Calculated properties

Crystal, Space group, System, Functional, Result, experimental value
Ba6Sn2OS, "P21/c, No. 14", -, r²SCAN, volume 37.3 Å³ per atom, -
Ga2Ge2Se, "I41/amd, No. 141", (1 1 2) surface plane, r²SCAN, WF 4.75 eV, -
SrCo2Al9, "I41/amd, No. 141", "(1 1 0) surface plane, spin polarisation off", r²SCAN, WF 3.75 eV, -
Y4As3Se, "Pm-3m, No. 221", spin-orbit: if heavy, r²SCAN, "r2SCAN resistivity of a square wire of width 8 nm at 300 K, including any spin-orbit correction 40.1 μΩ-cm", -
AgZn2GaSe4, "I-4, No. 82", carriers: electrons, "PBEsol, with HSE06's band energies", "electron mobility μ_e along the most favorable axis, from full electron–phonon matrix elements 1200 cm2/V·s; basal-plane electron mobility (tetragonal, trigonal or hexagonal crystal) 1200 cm2/V·s; electron mobility along the c axis of a tetragonal, trigonal or hexagonal crystal 1100 cm2/V·s; electron weighted mobility μ_w (mobility × DOS mass^(3/2)) 52 cm2/V·s; τ_m (electrons) 91 fs; abs(S) at n_e = 10¹⁸ cm⁻³ (same model) 200 μV K⁻¹", -
Sb4TeS5, Pmn21, carriers: electrons, "HSE06 with spin-orbit coupling where it matters, at 300 K", electron density-of-states effective mass (HSE06) 1.23 m0, -
HfTiO4, I-4m2, -, r²SCAN, ρ_calc 6.33 g/cc; ΔE vs. competing phases 46 meV per atom; atomisation energy per atom 7.25 eV atom⁻¹, HfTiO4 (Pbcn): density = 7.21 g/cm³
NbAl6, "R-3, No. 148", -, r²SCAN, E_f -0.11 eV atom⁻¹, -
Pb2SiS4, "P21/c, No. 14", -, r2SCAN+rVV10, volume 24.9 Å³ per atom, volume = 24.43 Å³/atom (diffraction)
CsVN2, "Fd-3m, No. 227", -, r²SCAN, B_0 116 GPa, -
CaHgTi2O6, R3, -, "r2SCAN with the gap of HSE06, with independent particles", optical constant k of the film at 633 nm 0.00; optical constant n of the film at a wavelength of 633 nm 2.44, -
V2O5, "I4/mmm, No. 139", -, r2SCAN+rVV10, E_f -2.44 eV atom⁻¹, "V2O5 (Pmmn): formation enthalpy = -1550 kJ/mol (298 K, Kubaschewski thermochemical tables)"